First-principles data

WC gives AgAuSn2 (space group P4/mmm) a density of states within about 0.2 eV of the Fermi level of 0.436 states/eV per atom.
PET-MAD-S 1.6 (machine-learned potential) predicts that LiInP (space group P-3m1, No. 164) has a formation energy of -0.6 eV per atom.
r²SCAN predicts that AlTiPt6 (space group P4/mmm, No. 123) has a density of states within about 0.2 eV of the Fermi level of 0.486 states/eV per atom.
r2SCAN+D3(BJ) gives rutile SnO2 (space group P42/mnm) a mean electronic relative permittivity of 4.115 and a long-wavelength refractive index (mean over directions) of 2.028. Measurements on it find an electronic permittivity of 3.92 (rutile, low temperature) and a refractive index of 1.997 (at 589 nm).
GGA-PBEsol gives CsKNa2Se2 (space group P4mm, No. 99) a static dielectric constant of 10.
r²SCAN predicts that Rb2CaMgSb2 (space group P-4m2, No. 115) has a lowest optical phonon at the zone centre (negative if imaginary) of 57.88 cm⁻¹, a mean lattice thermal conductivity at 300 K of 1.549 W/(m K), a lattice thermal conductivity across the c axis at 300 K of 1.821 W/(m K), a lattice thermal conductivity along the c axis at 300 K of 1.005 W/(m K) and a mean lattice thermal conductivity at 300 K with a single isotope of each element of 1.565 W/(m K).
GGA-PBEsol gives In5P2As2Sb (space group Cm, No. 8) (uniaxial [100] strain of +1.6%) a lowest optical phonon at the zone centre (negative if imaginary) of 39.02 cm⁻¹.
HISS gives MgYSn2 (space group P4/mmm, No. 123) (+2.25% shear deformation between [001] and [110]) a density of states within about 0.2 eV of the Fermi level of 0.440 states/eV per atom, a mean Fermi velocity of 7.260 10⁵ m/s, an energy relative to the unstrained cell of 0.961 meV/atom and a shear stress of 0.435 GPa.
mBEEF predicts that IrSnTe4 (space group C2/m, No. 12) (uniaxial [001] strain of +4.5%) has a density of states within about 0.2 eV of the Fermi level of 0.444 states/eV per atom.
GGA-PBEsol predicts that In2BiSbO8 (space group Immm, No. 71) (remark: without LO-TO splitting) has a highest zone-center phonon of 697 cm⁻¹.
GGA-PBEsol predicts that Au4BrCl3 (space group Amm2, No. 38) (remark: doubtful) has a hole mass (harmonic mean over directions) of 0.315 m_e.
HSE predicts that Ta2Nb2CN3 (space group Amm2, No. 38) has a calculated band gap of 0.0 eV.
GGA-PBEsol predicts that MgTaRuIr (space group F-43m, No. 216) has a bulk modulus of 234 GPa.
PET-OMat-S (machine-learned potential) gives HfRhNiCu (space group Pmmm, No. 47) a formation energy of -0.6 eV per atom.
WC gives CsLiCdO2 (space group P3m1, No. 156) an electron effective mass of 0.26 electron masses.
r²SCAN gives W3Ir5 (space group Amm2) (on the lattice of V3Ir5) (remark: without LO-TO splitting) a highest zone-center phonon of 237 cm⁻¹.
LDA gives B1 magnesium selenide a calculated band gap of 1.6 eV. Measurements on MgSe (zinc blende, F-43m) find a band gap of 4.05 eV (300 K).
PBEsol+DMFT gives Y3RhZn2 (space group P4/mmm, No. 123) a calculated band gap of 0.0 eV.
r²SCAN gives ScNiF6 (space group R-3) (at 6 GPa) a volume of 11 Å³ per atom.
GGA-PBEsol gives beta-Mg2P2O7 (space group C2/m) a volume of 11 Å³ per atom. Experimentally, it has a volume of 10.69 Å³/atom (diffraction).
GGA-PBEsol predicts that Ta4Ru3 (space group P6/mmm, No. 191) has a volume of 16 Å³ per atom.
GFN1-xTB (tight binding) gives TlGa4AlP6 (space group P3m1) a lowest optical phonon at the zone centre (negative if imaginary) of 29.97 cm⁻¹.
r²SCAN predicts that Ag2Zn2TeO6 (space group C2/m) (at 4 GPa) has a volume of 13 Å³ per atom.
GGA-PBEsol predicts that RbNa2TaSe4 (space group I-42m, No. 121) (at 8 gigapascals) has a volume of 24 Å³ per atom.